Calculated properties

Formula	Symmetry	Case	Functional	Remark	Result	experiment
rock-salt lanthanum nitride	No. 225	-	DFT-PBEsol	-	shear modulus (VRH average) 69.23 GPa; VRH Young's modulus 176.2 GPa; stiffness matrix element C11 219.9 GPa; stiffness matrix element C12 83.98 GPa; stiffness matrix element C44 70.10 GPa; isotropic Poisson ratio (VRH) 0.273	-
ordered Ga<sub>0.5</sub>Al<sub>0.5</sub>As<sub>0.75</sub>Sb<sub>0.25</sub>	No. 156	-	hybrid DFT (HSE06)	-	computed electronic band gap 0.6 eV	-
YScN<sub>2</sub>	No. 166	-	PET-MAD-S 1.6 (machine-learned potential)	-	mean atomic volume 13 A^3/atom	-
YGaO<sub>3</sub>	No. 221	-	DFT (r2SCAN)	-	mean atomic volume 11 A^3/atom	-
Pd<sub>3</sub>C	No. 182	-	DFT-PBEsol	-	spectral reflectance at 589 nm 49.40 %; imaginary refractive index (589 nm) 2.752; imaginary refractive index (193 nm) 1.835	-
inverse perovskite Ca<sub>3</sub>SnO	-	-	DFT (r2SCAN)	-	mean atomic volume 22 A^3/atom	volume = 22.59 Å³/atom (diffraction)
TiMnIr	No. 74	-	PET-OMat-S (machine-learned potential)	-	mean atomic volume 14 A^3/atom	-
In<sub>6</sub>PSb<sub>5</sub>	No. 25	-	PET-OMAD-S (machine-learned potential)	-	shear modulus (VRH average) 20.00 GPa; VRH Young's modulus 52.04 GPa; isotropic Poisson ratio (VRH) 0.301; H<sub>V</sub> (empirical estimate) 3.020 GPa; longitudinal wave velocity of the polycrystalline aggregate 3.544 km s⁻¹; polycrystalline transverse sound velocity 1.890 km s⁻¹	-
rock-salt RbF	Fm-3m	+2% uniaxial strain along [110]	DFT-PBEsol	-	mean atomic volume 22 A^3/atom	unstrained RbF (Fm-3m): volume = 22.43 Å³/atom (diffraction)
Mn<sub>2</sub>SnPb<sub>3</sub>	No. 42	(001)-plane biaxial strain: -1.2%	DFT-PBEsol	-	net spin moment 1.0 μB/atom	-
NaZnAs	No. 194	-	DFT (r2SCAN)	-	conduction-band effective mass 0.09 m_e	-
MgY<sub>2</sub>SiO<sub>6</sub>	No. 148	-	MACE-MPA-0 (machine-learned potential)	-	stiffness matrix element C44 64.29 GPa; isotropic Poisson ratio (VRH) 0.285; longitudinal wave velocity of the polycrystalline aggregate 7.010 km s⁻¹; polycrystalline transverse sound velocity 3.845 km s⁻¹; Debye temperature from elastic wave velocities 580.7 K	-
C6H6BIO2	P-1	-	RS-DDH	-	computed electronic band gap 5.8 eV	-
Pb<sub>2</sub>Sn<sub>3</sub>O<sub>8</sub>	No. 12	-	SevenNet-l3i5 (machine-learned potential)	without LO-TO splitting	top zone-centre optical mode 555 1/cm	-
Ti<sub>3</sub>Fe<sub>2</sub>Pd	No. 123	+3% biaxial strain parallel to (001), zero out-of-plane strain	DFT-PBEsol	-	mean density of states in a window of roughly ±0.2 eV centred on E<sub>F</sub> 0.832 states/eV per atom; ΔE vs. the undeformed cell 28.61 meV per atom; direction-averaged in-plane stress σ<sub>ip</sub> (positive for tension) 10.96 GPa	-
CSi7	I-42m	-	DFT-PBEsol	without LO-TO splitting	top zone-centre optical mode 696 1/cm	-